Al$_2$GeS (I$\bar{4}$2d, tetragonal), -0.5% biaxial strain in the (110) plane by SG4 => theoretical direct gap E$_g$,dir 1.315 eV
SrLaGe$_4$ (I$\bar{4}$m2, tetragonal) by HISS => N(E) within ~0.2 eV of E$_F$ 0.281 states/eV per atom
Sc$_2$Te (I4/mmm, tetragonal) by HSE06 (remark: without LO-TO splitting) => highest phonon wavenumber at q = 0 (without LO–TO splitting) 303 cm^-1
MoPd$_6$Al (P4/mmm, tetragonal) by PET-OMat-S (machine-learned potential) => formation energy -0.35 eV per atom
SrCa2AgN (P4/mmm) by PBEsol => B$_0$ 49 GPa
In3AlAs2Sb2 (Cmm2), -1% uniaxial strain along [010] by PBEsol => mean atomic volume 29.7 Å³ per atom
Zn2BC2 (I4/mmm) by r2SCAN => lowest zone-centre optic mode frequency (negative when imaginary) 127.8 cm^-1
Li$_2$Pb$_2$Se$_3$ (C2/m, monoclinic) by r2SCAN => hole conductivity effective mass (directional harmonic mean) 0.591 m_0, highest phonon frequency at q = 0 for the cell used in the calculation 368.6 cm^-1
LaTlSSe (P$\bar{6}$m2, hexagonal), on the lattice of YTlSSe by PBEsol (remark: without LO-TO splitting) => highest phonon wavenumber at q = 0 (without LO–TO splitting) 279 cm^-1
Cd2Hg2S3Te (Pm) by PBEsol+D3(BJ) => formation energy -0.38 eV per atom
CoPt$_3$ (I4/mmm, tetragonal) by r2SCAN => lowest zone-centre optic mode frequency (negative when imaginary) 100.2 cm^-1
Cd3Mg3S4Se2 (P3m1) by N12-SX => mean atomic volume 25.1 Å³ per atom
CsKLi4AsP (Pmm2) by r2SCAN => theoretical E$_{gap}$ 1.10 eV
LiCuInAlTe$_4$ (I$\bar{4}$, tetragonal) by PET-MAD-S 1.6+D3(BJ) (machine-learned potential) => mean atomic volume 29.3 Å³ per atom
ilmenite-type NaMnCl$_3$, +3% biaxial strain in the (11-20) plane by HSE06 => unit-cell edge length c 19.31 Å, theoretical density 2.489 g/cc, mean distance to the closest neighbouring atom 2.584 Å, smallest first-neighbour distance of chlorine 2.515 Å, longest Cl–X distance (X = first-shell neighbor) 3.029 Å, (11$\bar{2}$0) out-of-plane strain -2.498 %; vs lab value: unstrained NaMnCl3 (R-3): a = 6.591, c = 18.627 Å (diffraction); unstrained NaMnCl3 (ilmenite type, R-3): density 2.62 g/cm³ (293 K, immersion in toluene)
LiRuCl$_6$ (P$\bar{1}$, triclinic) by PBEsol => magnetic moment 0.00 μ_B/atom